Within PBEsol, Mg2Zn2CdO5 (Cm, no. 8) is found to have an average volume per atom of 12.6 Å³/atom. Within mBEEF, MgHf3N4 (Pm-3m, no. 221) is found to have an average volume per atom of 11.0 Å³/atom. Within r2SCAN, D03 Fe3Ga is found to have an average volume per atom of 12.2 Å³/atom. As measured, Fe3Ga (Pm-3m) has a volume of 12.67 Å³/atom (diffraction). Within r2SCAN, CaZn3 (Pm-3m, no. 221) is found to have an average volume per atom of 19.5 Å³/atom. Within revTPSS, BaLuPd2P2 (P-3m1, no. 164) is found to have an average volume per atom of 19.8 Å³/atom. Within MS2, Ta2O5 (C2/m, no. 12) (at a pressure of 3 GPa) is found to have an average volume per atom of 13.2 Å³/atom. In experiments on Ta2O5 (Pmmm) at ambient pressure, the volume is 12.73 Å³/atom (diffraction). Within PBEsol, TiPdGe (F-43m, no. 216) is found to have an average volume per atom of 17.0 Å³/atom. In the lab, TiPdGe (P-62m) shows a volume of 15.52 Å³/atom (293 K, diffraction). Within HSE06, LiRu2B2 (P4/mbm, no. 127) is found to have an average volume per atom of 9.4 Å³/atom.